Computed values

Crystal; Symmetry; System; Method; Remark; Result; measured
CuCrS2; R3m; (11-20) surface, 5.2 Å film; GGA-PBEsol; -; net moment 0.8 μB/atom; -
Be10HfZr; #191; -; PET-OMAD-S (machine-learned potential); -; volume 10 Å³/atom; -
Hg2MgS2Se(100) surface; #119; 4.2 Å thick film; HSE03; -; theoretical band gap 2.2 eV; -
h-GaTe; -; 2D sheet, 4-layer-thick film; r2SCAN+D3(BJ); -; electron affinity 4.2 eV; -
AgAlCl4; C2/m; sheet, 2 layers; PET-OMat-S+D3(BJ) (machine-learned potential); -; cleavage energy 0.2 J/m2; -
InGaAlAs3; -; film with its surfaces parallel to the (11-20) planes, with a thickness of about 8 Å, orientation given in the ordered crystal's own axes; PBE+D3; -; theoretical band gap 1.1 eV; -
Fe5Co2Ni3; P2/m; -; EAM (force field); -; volume 11 Å³/atom; -
HfZrN2; #123; -; PW91; -; "density of states within about 0.2 eV of the Fermi level 0.310 states/eV per atom; mean Fermi velocity 10.06 10⁵ m/s"; -
In3GaTe4; #6; 2D sheet, 1-layer; PBE+D3(BJ); doubtful; ionization energy 5.5 eV; -
WRuN; P4/nmm; -; PET-OMat-S (machine-learned potential); -; bulk modulus 325 GPa; -
hexagonal H2CdO2; -; neutral hydrogen monovacancy, relative to the pure elements, supercell of 30 atoms; r2SCAN+D3(BJ); -; defect formation energy 2.8 eV; -
HfSc3Ga2Al2; C2/m; -; GGA-PBE; -; "mean distance from Sc to its 12 nearest neighbours 3.000 Å; mean distance from Hf to its 12 nearest neighbours 3.000 Å"; -
alpha-BiB3O6; -; neutral oxygen monovacancy (site 2 of 3), supercell of 30 atoms; PBEsol0; -; "theoretical widest gap near the Fermi level 4.556 eV; theoretical gap between filled and empty levels 4.556 eV"; undoped BiB3O6 (C2): band gap 4.55 eV (single crystal)
Ta2WMoN4(010) surface; #8; 7.6 Å thick film; BLYP; -; density of states within about 0.2 eV of the Fermi level 0.443 states/eV per atom; -
ZrTiCSe; #160; tellurium replacing selenium, 1 of 7 replaced; LDA; doubtful: it includes the strain energy of another functional's geometry; substitution energy 1.7 eV; -
rock-salt CaO(001) surface; #225; 9.6 Å thick film; HSE06@PBE; -; theoretical smallest direct gap 4.292 eV; bulk CaO (Fm-3m): smallest direct gap 7.08 eV (assigned to Γ though others put the least direct gap at X, at an unstated temperature)
TaS2; R-3m; sheet, 2 layers; LDA; -; work function 5.4 eV; TaS2 (P63/mmc): work function 5.6 eV
Zr2SnGeO8; #121; -; r²SCAN; doubtful: the cell and its end members may not have kept one structure; energy of mixing from Zr3GeO8 and Sn3GeO8 in the I-42m structure 23.50 meV/atom; -
SnPb2S3(110) surface; #139; 6.0 Å thick film; HSE06@PBE; -; ionization energy 4.7 eV; -
orthorhombic perovskite BaTiO3; -; vanadium replacing titanium, 1 of 6 replaced; GGA-PBE; -; "net spin moment of the cell 1 μB; largest spin moment on one atom 0.888 μB"; -
GeSi5N8; #166; neutral silicon monovacancy (6-fold site), supercell of 28 atoms; GGA-PBE; doubtful: the moment doesn't fit the electron count, so bands are partly filled on this k-mesh; "net spin moment of the cell 0.628 μB; largest spin moment on one atom 0.084 μB"; -
BiSbSeTe2; #160; 2D sheet, 2-layer-thick film; PBE0@PBE; doubtful; electron affinity 3.8 eV; -
GaBAsSb(11-20) surface; #160; 5.8 Å thick film; GGA-PBEsol; -; "mean distance to the nearest neighbour 2.197 Å; distance between the film's outermost nuclei 4.486 Å; shortest distance between two atoms 2.015 Å"; -
MgSc2GeO6; P21/c; -; r²SCAN; -; theoretical smallest direct gap 5.051 eV; -